- Fe2CuPtNi4 (space group P2/m), superlattice, 1/1 stacking: DFT (PBEsol) (remark: doubtful: it includes the strain energy of another functional's geometry) formation energy from the elements 0.01 eV atom⁻¹
- MgZnCd2O4 (space group Pm), 2 + 2 superlattice: DFT (PBE) ρ 5.417 g/cm³, mean nearest-neighbour distance 2.053 Å, a 6.067 Å, lattice constant b 3.458 Å, lattice constant c 11.06 Å, lattice angle β of the conventional cell 91.12 degrees
- Cr2Se2Te, freestanding sheet, 0°-stacked bilayer with Te directly above non-interfacial Se: rev-vdW-DF2 a 3.665 Å, mean nearest-neighbour distance 2.581 Å, z_max − z_min of the atomic positions 15.29 Å, center-to-center interlayer distance 9.190 Å
- cubic perovskite LaAlO3: SevenNet-0 (machine-learned potential) atomic volume 11.1 Å3/atom [measured: volume 11.11 Å³/atom (diffraction)]
- ScGaAlBP4 (space group Pm), superlattice, 1/1 stacking: PET-OMAD-S (machine-learned potential) shear modulus (VRH average) 32.66 GPa, isotropic Young's modulus in the Voigt–Reuss–Hill (VRH) scheme 85.87 GPa, maximum zone-centre vibrational frequency of the computational cell 671.5 cm⁻¹, Poisson's ratio (Hill) 0.315, isotropic aggregate VP 6.223 km s⁻¹, speed of sound (shear waves, polycrystal) 3.237 km s⁻¹
- ordered GaSe0.5S0.5, freestanding sheet, double layer, 180° relative rotation, S facing a hollow of the other layer: PBE+D3(BJ) (remark: doubtful) electron affinity 3.75 eV
- WSeTe, freestanding sheet: optB86b-vdW (remark: doubtful) electron affinity 4.02 eV
- V3Mn3Sn2 (space group P-6m2): DFT (PBEsol) a 5.496 Å, lattice constant c 4.307 Å, ρ 8.181 g/cm³, mean nearest-neighbour distance 2.532 Å, mean interatomic distance between tin and its 12 nearest neighbouring atoms 2.765 Å
- MoTaSe4 (space group P-6m2): PBE+D3(BJ) formation energy from the elements -0.74 eV atom⁻¹
- IrPtCo2Si4 (space group Pm), superlattice, 1/1 stacking: DFT (PBE) atomic volume 13.3 Å3/atom
- ZrWSn2Se4S4 (space group C2/m), superlattice, 1/1 stacking: DFT (r2SCAN) mean interatomic distance between sulfur and its 3 nearest neighbouring atoms 2.550 Å, mean interatomic distance between selenium and its 3 nearest neighbouring atoms 2.701 Å
- In2B2N2SbAs (space group R3m), superlattice, 1/1 stacking: PBE+D3(BJ) N(E) within ~0.4 eV of EF 0.081 states/eV per atom
- Cd4TeSSe2 (space group P3m1), superlattice, 1/1 stacking: DFT (PBEsol) formation energy from the elements -0.50 eV atom⁻¹
- Ta2W2Se7S (space group Pm), superlattice, 2/2 stacking: PBE+D3(BJ) formation energy from the elements -0.71 eV atom⁻¹
- SnSiGe (space group Pmna), 2 + 2 superlattice: SevenNet-l3i5 (machine-learned potential) atomic volume 25.8 Å3/atom
- MgSiN2 (space group P3m1): PET-MAD-S 1.6 (machine-learned potential) atomic volume 10.8 Å3/atom